Simulation summary

When MoCu₂Se₄ (I-42m, #121) is calculated with LDA, the CBM effective mass is 1.03 mₑ.
When Sn₃CoAu₃ (R-3, #148) is calculated with PBEsol, the total magnetic moment per atom is 0.18 μB/atom.
We ran LDA on VCo2Pb (Fm-3m) and found that its density of states within about 0.2 eV of the Fermi energy is 1.641 states/eV per atom, its avg. Fermi velocity vF is 1.302 10⁵ m/s, its spin polarisation near the Fermi level is 5.73 % and its highest spin moment of any atom is 0.758 μ_B.
We ran SCAN+rVV10 on NiMnN₂ (I-42d, #122) and found that its calculated energy gap is 0.00 eV.
When C₂H₃P (Cmc2₁, #36) (at p = 1.5 GPa) is calculated with vdW-DF-C09, the calculated direct gap Eg,dir is 2.410 eV.
When Sc2TiO (P63/mmc) (on the lattice of Sc2ZrO) is calculated with r2SCAN, the average distance from each atom to its closest neighbor is 2.521 angstrom and the average distance from the Ti site to its 12 nearest neighbors is 3.180 angstrom.
When Ba2Sb2O7 (C2/m) (on the lattice of Ba2As2O7) is calculated with HSE06, the calculated direct gap Eg,dir is 4.382 eV.
We ran r2SCAN on Ga₂PtLa (Cmcm, #63) and found that its a is 4.404 angstrom, its length of lattice vector b is 17.95 angstrom, its unit-cell parameter c is 4.306 angstrom, its ρ is 9.239 g/cm³ and its average distance from each atom to its closest neighbor is 2.709 angstrom.
We ran DD-RSH-CAM on ScNbF8 (Amm2) and found that its absorption edge at α = 10 μm⁻¹ is 10.22 eV, its reflectance at 589 nm is 4.318 %, its real part of the complex refractive index at 589 nm is 1.525, its Im(ñ) at 589 nm is 0.000, its real part of the complex refractive index at 193 nm is 1.608 and its Im(ñ) at 193 nm is 0.000.
We ran PBEsol on Hf₂S₃ (C2/m, #12) and found that its reflectance at 589 nm is 34.64 %, its real part of the complex refractive index at 589 nm is 1.670, its Im(ñ) at 589 nm is 1.758, its real part of the complex refractive index at 193 nm is 2.456 and its Im(ñ) at 193 nm is 1.842.
When Ba₂SbGeAs (P2₁/m, #11) is calculated with r2SCAN+rVV10 (remark: doubtful), the density of states within about 0.2 eV of the Fermi energy is 0.101 states/eV per atom.
We ran vdW-DF-C09 on NaGaPH (P63mc) and found that its cell volume per atom is 17.2 Å3/atom.
When FeLu₂O₄ (I4/mmm, #139) (in the La₂FeO₄ lattice) is calculated with PBEsol, the density of states within about 0.2 eV of the Fermi energy is 0.314 states/eV per atom, the spin polarisation near the Fermi level is -43.98 % and the highest spin moment of any atom is 2.764 μ_B.
When CrMo₂W₂N₅ (P3m1, #156) (uniaxial strain ∥ [0001]: +1.5%, transverse dimensions constant) is calculated with r2SCAN, the density of states within about 0.2 eV of the Fermi energy is 0.672 states/eV per atom, the E_strained − E_unstrained is 5.192 meV/atom and the uniaxial normal stress (compression negative) is 11.19 GPa.
We ran HSE06 on orthorhombic inverse perovskite Ca₃SiO (Pnma, #62) (at p = 3 GPa) and found that its calculated direct gap Eg,dir is 0.544 eV. As measured, Ca3SiO (Pnma) at ambient pressure has a band gap of 0.87 eV (powder, diffuse reflectance).
When Sc₂LuAl₃O₉ (P3m1, #156) is calculated with PBEsol, the cell volume per atom is 11.5 Å3/atom.
When LiHg2TlTe4 (P1) is calculated with r2SCAN (remark: doubtful: it includes the strain energy of another functional's geometry), the configurational energy (I-42m ordering taken as zero) is 2.791 meV/atom.
When C₄Se₆ (P2₁/c, #14) is calculated with rVV10, the min. optical phonon freq. at Γ (imag. as negative) is 36.36 cm-1.
We ran r2SCAN on vacancy-ordered double perovskite Rb₂SeBr₆ (under uniaxial strain of +2.4% in the [111] direction) (remark: doubtful) and found that its CBM effective mass is 0.40 mₑ.
We ran OFR2 on SiSbTe3 (Cm) (Cm order with 63% unlike pairs) (remark: doubtful: it includes the strain energy of another functional's geometry) and found that its energy relative to the Cm ordering with 33% unlike pairs is -7.528 meV/atom.
We ran HSE06 on Ni₃C (P6₃22, #182) and found that its calculated energy gap is 0.00 eV.
We ran AM05 on HfNa₂Cs₂S₄ (C222, #21) and found that its cell volume per atom is 34.6 Å3/atom.
When AlCd₃Pt₄ (I4/mmm, #139) is calculated with HSE06, the calculated energy gap is 0.00 eV.
When Hf3ZrO8 (Cc) is calculated with LDA (remark: doubtful: it includes the strain energy of another functional's geometry), the configurational energy (Pm ordering taken as zero) is 0.194 meV/atom.